DFT results

Ti4CuN2 (Cmcm); r2SCAN; volume per atom: 12.0 Å³ per atom
Pd4GaSi (Pmc2_1); r2SCAN; volume per atom: 14.5 Å³ per atom
TaTeS (P2_1/m); r²SCAN+D4; volume per atom: 23.8 Å³ per atom
CoTeO3 (Pnma); r2SCAN; volume per atom: 12.0 Å³ per atom
TaMoTe4 (Pmn2_1); vdW-DF-cx; volume per atom: 25.2 Å³ per atom
Zn16SbSe15 (Cm); PBEsol; volume per atom: 22.7 Å³ per atom
Ba8CaNi7F32 (P1); r²SCAN+U; volume per atom: 15.0 Å³ per atom
Fe5Pt4 (I4/mmm); r2SCAN; volume per atom: 13.7 Å³ per atom
CsNaS3 (Cmc2_1); HSE06; volume per atom: 29.1 Å³ per atom
Zn2In2Se5 (R3m); r²SCAN+rVV10; volume per atom: 25.1 Å³ per atom
CuSe2 (Pa-3); r2SCAN; volume per atom: 19.2 Å³ per atom; vs expt.: CuSe2 (Pnnm): volume 19.43 Å³/atom (diffraction)
Sc3Co2Ga9 (Immm); r2SCAN; volume per atom: 15.7 Å³ per atom
ordered Mg0.75Cd0.25S (R-3m); r²SCAN+rVV10; volume per atom: 18.1 Å³ per atom
beta-cadmium diphosphide (P4_32_12); r²SCAN+rVV10; volume per atom: 23.1 Å³ per atom; vs expt.: volume 23.04 Å³/atom (diffraction)
copper tantalum telluride (P-43m); r²SCAN+rVV10; volume per atom: 25.7 Å³ per atom
Ti2MoPb (Fm-3m); r2SCAN; volume per atom: 17.6 Å³ per atom
Ag12Zn11In12WSe36 (Cm); r²SCAN+rVV10; volume per atom: 25.9 Å³ per atom
Cd8Zn7BeTe12Se4 (P1); HSEsol; volume per atom: 28.8 Å³ per atom
ZrCu2Cd (Fm-3m); r2SCAN; volume per atom: 16.0 Å³ per atom
FeSiAsO6 (P-31c); HSE06; volume per atom: 9.1 Å³ per atom
Ba24Sr7LaO32 (R3m); r²SCAN0; volume per atom: 20.1 Å³ per atom
RbCu2TaSe4 (Ama2); r2SCAN; volume per atom: 27.0 Å³ per atom; vs expt.: volume 26.66 Å³/atom (diffraction)
CuHf2S4 (Fd-3m); r²SCAN+rVV10; volume per atom: 19.4 Å³ per atom
Ca3AlAs3 (Pnma); r2SCAN; volume per atom: 24.6 Å³ per atom